Q: What does HSE06 give for orthorhombic InBa3AsP2 in Cmce, orthorhombic?
A: The computed smallest direct gap is 1.25 eV.

Task: estimate the HSE06 result for NdN in P63mc (remark: 4f levels left out).
Answer: computed smallest direct gap 2.57 eV and bandgap calculated with spin–orbit coupling (SOC) 2.27 eV

Task: estimate the HSE06 result for cubic Al3GaAs4 in P-43m, cubic.
Answer: computed smallest direct gap 2.07 eV, bandgap calculated with spin–orbit coupling (SOC) 1.78 eV, density 4.08 g/cm3 and decomposition energy (negative if stable) 3 meV atom⁻¹
In the lab, Ga0.25Al0.75As (alloy, F-43m) shows a smallest direct gap of 2.42 eV (300 K, Schottky barrier photoresponse) and a band gap of 2.0 eV (300 K, indirect, Schottky barrier photoresponse).

Task: estimate the HSE06 result for B1 calcium selenide.
Answer: computed smallest direct gap 4.03 eV
In experiments on it, the smallest direct gap is 4.9 eV (at an unstated temperature).

Task: estimate the HSE06 result for Ag3Cd3Ga11Te20 in P1.
Answer: computed smallest direct gap 0.80 eV

Q: What does HSE06 give for BaPbHf2Ge3O12 in P212121?
A: The computed smallest direct gap is 5.86 eV and the bandgap calculated with spin–orbit coupling (SOC) is 5.36 eV.

Task: estimate the HSE06 result for tetragonal scandium niobate in I-4m2, tetragonal.
Answer: computed smallest direct gap 3.79 eV, density 4.28 g/cm3 and decomposition energy (negative if stable) 24 meV atom⁻¹
In the lab, ScNbO4 (monoclinic wolframite-type, P2/c) shows a band gap of 4.8 eV (powder, UV-vis diffuse reflectance).

Q: What does HSE06 give for trigonal ZnGeTeO6 in P312, trigonal?
A: The computed smallest direct gap is 4.12 eV.

Task: estimate the r2SCAN+rVV10 result for orthorhombic perovskite silver niobate in Pbcm, orthorhombic.
Answer: computed smallest direct gap 2.02 eV
Experimentally, AgNbO3 (Pbcm) has a band gap of 2.8 eV (polycrystal, UV-vis absorption).

Q: What does HSE06+D3 give for cubic trifluorosulfonium tetrafluoroborate in I23, cubic?
A: The computed smallest direct gap is 7.89 eV, the density is 1.22 g/cm3 and the decomposition energy (negative if stable) is 18 meV atom⁻¹.

Task: estimate the r2SCAN+rVV10 result for monoclinic PtMgCuO4 in P2/m, monoclinic.
Answer: computed smallest direct gap 0.51 eV

Task: estimate the HSE06 result for Pr(SH)2Br in P21/m (remark: 4f levels left out).
Answer: computed smallest direct gap 3.54 eV and bandgap calculated with spin–orbit coupling (SOC) 3.51 eV

Q: What does HSE06 give for tetragonal Ta2Ca3O8 in I4_1/a, tetragonal?
A: The computed smallest direct gap is 5.87 eV.

Task: estimate the r2SCANh result for delafossite-type copper tantalum nitride.
Answer: computed smallest direct gap 1.60 eV, density 9.17 g/cm3 and decomposition energy (negative if stable) 136 meV atom⁻¹

Q: What does HSE06 give for monoclinic AgCuP4 in P2_1, monoclinic?
A: The computed smallest direct gap is 1.58 eV.

Q: What does HSE06 give for orthorhombic MgSrBaP2 in Cmc2_1, orthorhombic?
A: The computed smallest direct gap is 2.01 eV.